Computed values

Within PBEsol, orthorhombic ZrTi<sub>2</sub>TaSi<sub>8</sub> (Pmm2, orthorhombic) is found to have a mean density of states in a window of roughly ±0.4 eV centred on E<sub>F</sub> of 0.359 states/eV per atom, a Voigt–Reuss–Hill shear modulus of 99.97 GPa, a Hill-averaged Young's modulus of 244.5 GPa and a ν (Hill average) of 0.223. Ge2CSi3N8 (Pm) was studied in LDA, where its harmonic average of the effective mass of holes over crystal directions equals 1.094 m_e. Within PBE, tetragonal Ta<sub>4</sub>Co<sub>8</sub>Al<sub>3</sub>Ag (I4/mmm, tetragonal) is found to have an E<sub>form</sub> of -0.25 eV atom⁻¹. A Ta substitutional on Mo (Ta<sub>Mo</sub>) (next to 2 Mo, 2 S, 3 Se and 1 Te) in a sheet of Mo<sub>2</sub>Se<sub>2</sub>TeS (substitution level 1/12) was studied in optB88-vdW, where its theoretical HOMO-LUMO gap equals 0.000 eV. the (0001) D019 Ti<sub>3</sub>Sn surface (P6<sub>3</sub>/mmc, hexagonal) (slab thickness = 7.1 Å) was studied in PBE, where its mean density of states in a window of roughly ±0.2 eV centred on E<sub>F</sub> equals 2.036 states/eV per atom. The (0001) surface of geikielite (MgTiO3) (R-3) (4.7 Å film) was studied in PBE, where its electron affinity χ equals 2.10 eV. the (010) orthorhombic V<sub>2</sub>HfTa<sub>2</sub>C<sub>5</sub> surface (Imm2, orthorhombic) (slab thickness = 4.4 Å) was studied in MACE-MPA-0 (machine-learned potential), where its specific surface energy equals 1.90 J m⁻². Neutral antisite Ge on the Sn sublattice (Ge<sub>Sn</sub>) (site 1 of 2) in monoclinic SnGeSiN<sub>4</sub> (Pm, monoclinic) (28-atom simulation cell, with respect to the elemental phases) was studied in r2SCAN, where its ΔE<sub>f</sub> equals -1.57 eV. monoclinic Be<sub>2</sub>CdZnTe<sub>3</sub>Se (Cm, monoclinic) was studied in revPBE+D3, where its volume equals 24.8 A^3/atom. Within MACE-MPA-0 (machine-learned potential), a neutral vacant Pd site (Va<sub>Pd</sub>) in tetragonal IrPd<sub>2</sub>NiGe<sub>2</sub> (P-4m2, tetragonal) (24-atom simulation cell, with respect to the elemental phases) is found to have a ΔE<sub>f</sub> of 1.05 eV. tetragonal ZnAlInSe<sub>4</sub> (I-4, tetragonal) was studied in PET-OMat-S+D3(BJ) (machine-learned potential), where its Debye temperature Θ<sub>D</sub> from the average sound velocity equals 239.2 K. P substituting for S in a sheet of MoS2 (7.14% P) was studied in PBEsol, where its theoretical largest energy gap near the Fermi level equals 1.578 eV and its theoretical HOMO-LUMO gap equals 0.017 eV. Within rev-vdW-DF2, a sheet of PdBr2 (R-3m) (3 layers) is found to have a WF of 5.65 eV. Within PBE+D3(BJ), the (0001) β-trigermanium tetranitride surface (P6<sub>3</sub>/m, hexagonal) (slab thickness = 6.2 Å) is found to have an electron affinity χ of 4.96 eV. Within optB86b-vdW, the (11-20) rhombohedral TiCrC<sub>2</sub> surface (R-3m, rhombohedral) (slab thickness = 5.9 Å) (remark: doubtful: it includes the strain energy of another functional's geometry) is found to have a specific surface energy of 3.19 J m⁻². A 2D sheet of monoclinic TiSnSSe<sub>3</sub> (Pm, monoclinic) (thickness 1 layer) was studied in rev-vdW-DF2, where its mean density of states in a window of roughly ±0.2 eV centred on E<sub>F</sub> equals 0.197 states/eV per atom. monoclinic ScBi<sub>2</sub>SbTe<sub>6</sub> (Cm, monoclinic) was studied in HSE06, where its theoretical bandgap energy equals 0.96 eV. Within PBEsol, a neutral Al vacancy (site 1 of 2) in Ga3Al2As5 (P1) (30-atom cell) is found to have a mean radial shift ⟨Δr⟩ of the defect's first neighbours (negative if inward) of -0.247 Å and a max. displacement of host atoms of 0.300 Å. Within PBE, the (110) surface of Ni (Fm-3m) (4.9 Å film) is found to have a theoretical bandgap energy of 0.00 eV. When bulk Ni (Fm-3m) is measured, the band gap is 0 eV (a metal, no gap). RhCuAl2 (C2/m) was studied in PBEsol, where its mean density of states in a window of roughly ±0.2 eV centred on E<sub>F</sub> equals 0.347 states/eV per atom, its Fermi velocity averaged over the Fermi surface equals 6.992 10⁵ m/s, its Voigt–Reuss–Hill shear modulus equals 59.51 GPa, its Hill-averaged Young's modulus equals 158.1 GPa, its ν (Hill average) equals 0.328 and its v<sub>L</sub> (polycrystal) equals 5.858 km s⁻¹. The (010) surface of Ni2GeSi (Pmn21) (16.0 Å film) was studied in PBE, where its average nearest-neighbour interatomic distance equals 2.327 Å, its geometric slab thickness excluding atomic radii equals 15.23 Å and its shortest interatomic distance equals 2.265 Å. Within PBE0@PBE, a neutral vacant Zr site (Va<sub>Zr</sub>) in a sheet of zirconium chloronitride (24 atoms/cell) (remark: doubtful) is found to have an electron affinity χ of 5.97 eV. the (100) monoclinic Zr<sub>4</sub>AgCu surface (C2/m, monoclinic) (slab thickness = 22.7 Å) was studied in r2SCAN, where its mean density of states in a window of roughly ±0.2 eV centred on E<sub>F</sub> equals 0.884 states/eV per atom. A Sb substitutional on Ge (Sb<sub>Ge</sub>) in rhombohedral Sn<sub>2</sub>GeSi (R3m, rhombohedral) (25% Sb doping) was studied in r2SCAN, where its mean density of states in a window of roughly ±0.4 eV centred on E<sub>F</sub> equals 0.214 states/eV per atom.